First-principles data

wurtzite aluminum arsenide, tellurium incorporated on the arsenic sublattice, 1 in 24 by DFT-PBEsol (remark: doubtful) → substitution energy 1.20 eV
orthorhombic ScIn2AlN4 in Cmmm, no. 65 by PET-OMat-S (machine-learned potential) → volume 11.7 Å³ per atom
monoclinic ScInGa2Al2N6 in Cm, no. 8 by PET-OMat-S (machine-learned potential) → shear modulus (Hill average) 77.66 GPa, Young's modulus (Hill average) 199.8 GPa, highest zone-centre vibration of the computed cell 711.6 cm⁻¹, energy of mixing from ScGa3Al2N6 and ScIn3Al2N6 in the Cm structure 18.51 meV/atom, Poisson's ratio (Hill average) 0.286, longitudinal speed of sound in a polycrystal 7.325 km/s
orthorhombic Sr3P4(010) in Fdd2, no. 43, 4.3 Å film by PBE0@PBE → electron affinity 1.23 eV
orthorhombic TiSnSe4(110) in Imma, no. 74, 5.3 Å film by DFT-PBE → surface energy 0.19 J/m²
monoclinic GeSi9 in Cm, no. 8, neutral copper interstitial defect, 30-atom cell by DFT-PBEsol → largest shift of a host atom 0.074 Å
NaAgTiWO6 in R3 by MS2 → calculated band gap 1.72 eV
Au in Fm-3m by revPBE+D3(BJ) → volume 16.9 Å³ per atom [experiment: volume 16.88 Å³/atom (293 K, diffraction)]
Pt2SSe3 in P-3m1, neutral S interstitial, 36-atom cell by PBE+D3(BJ) → largest shift of a host atom 1.172 Å
L12 YIn3(111), 7.9 Å film by DFT (LDA) → calculated band gap 0.00 eV [experiment: bulk YIn3 (L1_2, Pm-3m): band gap 0 eV (a metal, no gap)]
orthorhombic Y2ScSb3 in Immm, no. 71 by DFT-PBEsol (remark: doubtful: it includes the strain energy of another functional's geometry) → energy of mixing from YSb and ScSb in the Fm-3m structure 16.69 meV/atom
4H-CdI2 in P63mc, sheet, 2 layers by PBEsol+D3(BJ) → ionization potential 6.31 eV
hcp palladium(0001), 13.7 Å film by DFT (LDA) → density of states within about 0.2 eV of the Fermi level 2.291 states/eV per atom
alpha-Al2O3 in R-3c, (0001) surface, 8.7 Å film by DFT-r2SCAN → electron affinity 1.33 eV [experiment: Al2O3 (phase not stated): electron affinity 1 eV]
R-niobia(110), 3.7 Å film by HSE06@PBE → calculated band gap 4.54 eV [experiment: bulk Nb2O5 (orthorhombic, Pbam): band gap 3.5 eV]
ScInGa2O6 in R3, neutral Sc interstitial, 40-atom cell by DFT-PBEsol → largest shift of a host atom 0.544 Å
tetragonal cesium hexachlorostannate(IV) in I4/mmm, no. 139 by DFT-PBEsol → mean electron effective mass 0.55 electron masses
orthorhombic Na3LiAgCl3Br2(100) in Imm2, no. 44, 7.9 Å film by WC → electron affinity 2.73 eV
trigonal CdZnSSe in P3m1, no. 156 by HSE06@PBE → calculated widest gap near the Fermi level 1.512 eV, calculated gap between filled and empty levels 1.512 eV [experiment: Cd0.5Zn0.5S0.5Se0.5 (wurtzite, P63mc): band gap 2.45 eV (film, 300 K, optical transmission)]
Co2Ag in I4/mmm by PET-OMat-S (machine-learned potential) → bulk modulus 131 GPa
trigonal B2AlAsSb2 in P3m1, no. 156, neutral arsenic self-interstitial, 24-atom cell by PBE+D2 → calculated widest gap near the Fermi level 0.335 eV, calculated gap between filled and empty levels 0.000 eV
tetragonal dimanganese antimonide(100) in P4/nmm, no. 129, 9.7 Å film by DFT-PBEsol (remark: not the ground state; doubtful: the cells may differ in a second way, such as a distortion that only some of them made, so their differences needn't come from the stated change) → density of states within about 0.2 eV of the Fermi level 1.173 states/eV per atom, spin polarisation near the Fermi level 7.47 %, largest spin moment on one atom 3.562 μB
orthorhombic PtNiSi2(010) in Pmc2_1, no. 26, 5.7 Å film by DFT (LDA) → density of states within about 0.2 eV of the Fermi level 0.581 states/eV per atom
triclinic Mg2GaAl3O8 in P1, no. 1, neutral antisite gallium on the aluminum sublattice (site 2 of 3), 28-atom cell, from the pure elements by r²SCAN+D4 (remark: doubtful: it includes the strain energy of another functional's geometry) → formation energy 3.44 eV